Simulation summary

Calculations on orthorhombic ordered Al₀.₅In₀.₅P₀.₅Sb₀.₅ (No. 25) with GW (G0W0@PBEsol) yield a computed smallest direct gap of 0.768 eV.
Calculations on orthorhombic ordered Cd₀.₈Hg₀.₂S (No. 44) (ε_biax = +2% in the (001) plane) with DFT-LDA yield a computed smallest direct gap of 0.417 eV.
With PBE0, we obtain for trigonal carborundum (No. 156) a computed smallest direct gap of 4.674 eV. As measured, SiC (3C, F-43m) has a smallest direct gap of 6.0 eV (298 K).
Calculations on hexagonal silicon(IV) oxide (No. 180) (ε_biax = -0.8% in the (10-10) plane) with HSE06@PBE yield a computed smallest direct gap of 7.621 eV. When unstrained SiO2 (P42/mnm) is measured, the optical gap is 8.75 eV (single crystal, 290 K, optical absorption threshold).
Calculations on SnSi5 (Imm2) with PBE0@PBE yield a computed smallest direct gap of 1.775 eV.
Calculations on SnSi3Ge4 (Pmm2) with HSEsol yield a computed smallest direct gap of 0.803 eV.
Calculations on vacancy-ordered double perovskite Rb2SnBr6 (Fm-3m) with PBE0@PBE yield a computed smallest direct gap of 2.979 eV.
With DFT (PBE), we obtain for orthorhombic ordered CdS₀.₇₅Te₀.₂₅ (No. 38) (ε_biax = +2% in the (010) plane) a computed smallest direct gap of 0.283 eV.
Calculations on monoclinic ordered Ge₁.₅Si₁.₅N₄ (No. 6) with DFT (PBE) yield a computed smallest direct gap of 3.046 eV.
Calculations on cubic germanium(II) selenide (No. 225) (fixed SnSe cell) with DFT (PBE) yield a computed smallest direct gap of 0.464 eV. Measurements on unstrained GeSe (orthorhombic layered, Pnma) find a smallest direct gap of 1.21 eV (300 K, photoreflectance).
With hybrid DFT (HSE06), we obtain for trigonal ordered In₀.₇₅Al₀.₂₅N (No. 156) a computed smallest direct gap of 1.163 eV.
Calculations on rhombohedral Sn₃SSe₅ (No. 146) (ε_biax = -1.5% in the (0001) plane) with HSE06@PBE yield a computed smallest direct gap of 1.419 eV. Measurements on unstrained Sn3SSe5 (alloy, P-3m1) find an optical gap of 1.41 eV (300 K, piezoreflectance).
With hybrid DFT (HSE06), we obtain for rutile TiO2 (P42/mnm) (+0.5% biaxial strain in the (001) plane) a computed smallest direct gap of 3.313 eV. When unstrained TiO2 (rutile, P42/mnm) is measured, the smallest direct gap is 3.2 eV.
Calculations on Tl3TaSe4 (I-43m) with GW (G0W0@PBE) yield a computed smallest direct gap of 2.954 eV.
With PBE0, we obtain for hexagonal LiRuN (lithium ruthenium nitride) (No. 186) (ε_biax = +2.4% in the (0001) plane, all other strains zero) a computed smallest direct gap of 2.034 eV.
Calculations on cubic tetrabromogermane (No. 215) (ε_biax = +1.5% in the (001) plane) with HSE06@PBE yield a computed smallest direct gap of 3.629 eV.
Calculations on trigonal TiSiC₂ (No. 156) (ε_biax = +2% in the (0001) plane, all other strains zero) with GW (G0W0@PBEsol) yield a computed smallest direct gap of 1.822 eV.
Calculations on tetragonal ordered Cs₀.₅Rb₀.₅GeBr₃ (No. 123) (fixed CsRbSn₂Br₆ cell) with hybrid DFT (HSE06) yield a computed smallest direct gap of 1.641 eV.
Calculations on LuBi2O4Cl (P4/mmm) with HSE06@PBE yield a computed smallest direct gap of 2.877 eV.
Calculations on tetragonal ordered Ba₀.₅Ca₀.₅TiO₃ (No. 123) (ε_biax = +1.5% in the (001) plane, all other strains zero) with DFT (PBEsol) yield a computed smallest direct gap of 1.991 eV.
Calculations on rhombohedral AgLiNb₂O₆ (silver lithium niobium oxide) (No. 146) (fixed NaLiNb₂O₆ cell) with PBEsol0 yield a computed smallest direct gap of 4.205 eV.
With PBE0, we obtain for tetragonal ordered Cd₀.₅Zn₀.₅Se (No. 115) a computed smallest direct gap of 2.555 eV. Experiment gives Cd0.5Zn0.5Se (alloy, F-43m) a band gap of 2.1 eV (experimental value quoted from Adachi's 2009 compilation).
Calculations on trigonal HfSSe (No. 156) (ε_[0001] = +1.5%, uniaxial) with GW (G0W0@PBE) yield a computed smallest direct gap of 2.419 eV.
Calculations on monoclinic SnGeSiN₄ (No. 8) (ε_biax = +1% in the (001) plane, all other strains zero) with PBE+D3(BJ) yield a computed smallest direct gap of 1.146 eV.
Calculations on Li2TeO3 (Cc) (-1% biaxial strain in the (100) plane) with PBE0@PBE yield a computed smallest direct gap of 4.957 eV.
With vdW-DF2, we obtain for rhombohedral zinc silicon nitride (No. 166) a computed smallest direct gap of 2.386 eV.
Calculations on monoclinic ordered AsSbSe₀.₅Te₂.₅ (No. 6) (ε_biax = +1% in the (001) plane) with DFT (r2SCAN) yield a computed smallest direct gap of 0.243 eV.
With HSE06@PBE, we obtain for orthorhombic LiAuClI (No. 25) a computed smallest direct gap of 2.215 eV.
Calculations on tetragonal zinc monoselenide (No. 129) with HSE06+D3(BJ) yield a computed smallest direct gap of 2.602 eV. When ZnSe (F-43m) is measured, the band gap is 2.69 eV (direct).
With DFT-LDA, we obtain for MgZnO2 (P3m1) a computed smallest direct gap of 1.658 eV. When MgZnO2 (alloy, P63mc) is measured, the band gap is 4.5 eV (film).
Calculations on MgCdF4 (Cmmm) (+1% biaxial strain in the (001) plane) with HSE06@PBE yield a computed smallest direct gap of 6.474 eV.
With DFT (r2SCAN), we obtain for a sheet of PtSe2 a computed smallest direct gap of 1.812 eV.